Calculated properties

1. NdOAt in P4/nmm: rVV10 magnetization M 1.00 μB/atom
2. Heusler TiCo2Al in Fm-3m, +2% uniaxial deformation along [001]: WC magnetization M 0.24 μB/atom [measured: unstrained TiCo2Al (L2_1, Fm-3m): saturation moment per atom 0.175 μB]
3. Ca2MnSe3 in Cmcm, FM state: LDA magnetization M 0.83 μB/atom
4. Ag3Ni2F7 in I4/mmm, at 16 GPa: BEEF-vdW magnetization M 0.33 μB/atom
5. FeZnSn2O6 in R3: AM05+U magnetization M 0.41 μB/atom
6. PdNi2Zn in P4/mmm: r2SCAN magnetization M 0.34 μB/atom
7. Cu2CoTiSe4 in I-42m: PBEsol magnetization M 0.37 μB/atom
8. CoNiZnO4 in Imma, at 5 GPa: BEEF-vdW magnetization M 0.14 μB/atom
9. oxygen in P42/mnm, under 4.5 GPa: ωB97X magnetization M 1.00 μB/atom
10. TiTa4Fe5 in P4/mmm: PBEsol+SOC magnetization M 0.28 μB/atom
11. MgFePd6 in Cmmm: vdW-DF2 magnetization M 0.53 μB/atom
12. PdNi12Ag3 in P4/mmm: r2SCAN magnetization M 0.50 μB/atom
13. MnNiZn6 in I4/mmm, under 3 GPa: r2SCAN magnetization M 0.00 μB/atom
14. Ni5Ag3 in Pmm2: r2SCAN magnetization M 0.36 μB/atom
15. D022 VPt3: WC magnetization M 0.12 μB/atom [measured: saturation moment per atom 0.025 μB (4.2 K, high-field magnetization to 150 kOe)]
16. V3Fe4 in I4/mmm, (001) in-plane biaxial strain of +2%: mBEEF (remark: doubtful) magnetization M 0.88 μB/atom
17. V2FeGaN in P4/mmm: r2SCAN magnetization M 0.32 μB/atom
18. PtNi in P213: PBEsol magnetization M 0.55 μB/atom [measured: Ni0.5Pt0.5 (alloy, Fm-3m): saturation moment per atom 0.22 μB (average moment per atom)]
19. La2FePdGe4 in Amm2, ↑↓↑↓ spin stacking of (100) planes: r2SCAN magnetization M 0.00 μB/atom
20. TbOF in R-3m: GAM magnetization M 2.00 μB/atom
21. CsUTiTe5 in Pmma, +1.6% biaxial strain in the (001) plane: HSE06 magnetization M 0.31 μB/atom
22. CrZn6Ga6 in C2/m: PBEsol+SOC magnetization M 0.22 μB/atom
23. Sc2MnMoO6 in R3: r2SCAN+rVV10 magnetization M 0.70 μB/atom
24. Co2PtNi2Al5 in Amm2: r2SCAN magnetization M 0.18 μB/atom